DFT results

ilmenite-type MgMnO3 by HSE06 (remark: not the ground state) → magnetic moment per atom 0.60 μ_B/atom
Ti2CN (space group R-3m) by PBE → near-Fermi-level density of states (DOS, window half-width ≈ 0.2 eV) 0.340 states/eV per atom, average vF 5.853 10⁵ m/s
CaPb5SnGeO2 (space group #38) by optB88-vdW → E_form -0.67 eV/atom
zinc-blende copper(I) chloride, uniaxial strain ε = +1.5% along [110] by PBE → ρ_calc 4.104 g/cc, mean nearest-neighbour (NN) spacing 2.349 Å, shortest bond length from Cl to its first coordination sphere 2.349 Å, distance from Cl to its farthest first-shell neighbor 2.356 Å, mean lateral strain ε_lat -0.593 %; vs lab value: unstrained CuCl (zincblende, F-43m): density 4.137 g/cm³ (298 K)
Al2PSb (space group R3m) by PBEsol → a-axis length 4.106 Å, c-axis lattice parameter 20.25 Å, ρ_calc 3.484 g/cc, mean nearest-neighbour (NN) spacing 2.450 Å
Ti3MoS8 (space group #187) by vdW-DF-cx → atomic volume 18.4 Å3/atom
Ga2ScN3 (space group #186) by PET-OMat-S (machine-learned potential) → lowest zone-center optical phonon frequency (negative if imaginary) 51.96 cm^-1
GeSi3O8 (space group P3), at 1.5 GPa by r2SCAN → atomic volume 15.5 Å3/atom
ZrGeSi2O8 (space group #143), at a pressure of 8 GPa by GLLB-SC → theoretical band gap 8.50 eV
titanium orthosilicate (space group #65), -1% isotropic strain within the (001) plane by r2SCAN → atomic volume 9.0 Å3/atom
γ-TeO2 (space group P212121), +1.6% uniaxial strain along [100] by PBE → electron effective mass m* 0.73 m_0
PbGeS2 (space group #26), uniaxial strain ε = -0.5% along [100] by optB88-vdW → theoretical band gap 1.12 eV
Cs4TiSnCl12 (space group #123) by PBE (remark: doubtful) → electron effective mass m* 4.61 m_0
BST50 (space group #225) by WC → theoretical lowest direct band-gap energy E_dir 1.744 eV; vs lab value: BaSrTi2O6 (alloy, Pm-3m): smallest direct gap 3.96 eV (film, optical transmittance)
lead selenide, freestanding sheet, biaxial in-plane strain ε = +1% by MACE-MPA-0 (machine-learned potential) → lowest zone-center optical phonon frequency (negative if imaginary) 26.93 cm^-1
B2 PtMn (space group #221) by PBE (remark: not the ground state) → theoretical band gap 0.00 eV; vs lab value: PtMn (P4/mmm): band gap 0 eV (metallic, no gap)
TiTa2W2Cr (space group #12) by PBEsol → E_form -0.06 eV/atom
In2GaAlO6 (space group #8), -2% isotropic strain within the (001) plane by r2SCAN → distance from In to its farthest first-shell neighbor 2.352 Å, strain component in the direction normal to (001) 1.809 %
Li2La2Ti3O10 (space group I4/mmm) by PBEsol → theoretical lowest direct band-gap energy E_dir 2.202 eV; vs lab value: band gap 3.64 eV (powder)
CaZnCl4 (space group #10) by PBE+D3(BJ) → atomic volume 24.3 Å3/atom
Fe2PtNi (space group #10) by LDA → near-Fermi-level density of states (DOS, window half-width ≈ 0.2 eV) 0.917 states/eV per atom, average vF 3.052 10⁵ m/s, spin polarisation near the Fermi level -49.56 %, largest local magnetic moment (spin contribution) 2.716 μB
Hf3Zr2N5 (space group #166) by PET-OMat-S (machine-learned potential) (remark: without LO-TO splitting) → top zone-centre optical mode 503 cm^-1
NaAlSi (space group P4/nmm), -0.5% biaxial strain in the (110) plane by PBE → strain component in the direction normal to (110) 0.372 %
TaNb2C3 (space group Cmmm) by MACE-MPA-0 (machine-learned potential) → E_form -0.58 eV/atom
TlBi (space group #166) by PBE → near-Fermi-level density of states (DOS, window half-width ≈ 0.2 eV) 0.597 states/eV per atom
Br2Cl3F3 (space group #8), +2.25% biaxial strain in (001), no Poisson relaxation by PBE+D3(BJ) → theoretical lowest direct band-gap energy E_dir 1.715 eV
RuCo2NiSi8 (space group #10) by WC → near-Fermi-level density of states (DOS, window half-width ≈ 0.4 eV) 0.361 states/eV per atom
aluminum antimonide by optB86b-vdW → theoretical lowest direct band-gap energy E_dir 1.369 eV; vs lab value: smallest direct gap 2.15 eV
InTi2S4I (space group #123) by PBE → E_form -0.77 eV/atom
Mg4SnGeSi2N8 (space group #1), uniaxial strain ε = +1% along [001] by MACE-MPA-0 (machine-learned potential) → E_strained − E_unstrained 0.719 meV atom⁻¹, σ_uniaxial (tensile > 0) 1.834 GPa
MoAl12 (space group #204) by SevenNet-0 (machine-learned potential) → atomic volume 16.8 Å3/atom
In2GaYN4 (space group #6) by r2SCAN → mean bond length between the Y site and its 4 nearest neighbours 2.252 Å